Computed values

Task: estimate the PET-MAD-S 1.6 (machine-learned potential) result for α-tungsten.
Answer: vL (polycrystal) 4.578 km s⁻¹, shear sound speed (polycrystalline) 2.562 km s⁻¹ and elastic-constant Debye temperature TD 337.4 K
Experiment gives it a longitudinal speed of sound of 5.17 km/s, a transverse speed of sound of 2.89 km/s (polycrystal, 295 K) and a Debye temperature of 383 K (A2).

Task: estimate the HSE06 hybrid DFT result for orthorhombic ordered Cd0.6Hg0.4Te [Imm2, #44].
Answer: lattice parameter a 4.648 Å, length of lattice vector b 23.20 Å, lattice parameter c 6.556 Å, ρ 6.466 g cm⁻³, average nearest-neighbor distance 2.841 Å and minimum nearest-neighbour distance 2.839 Å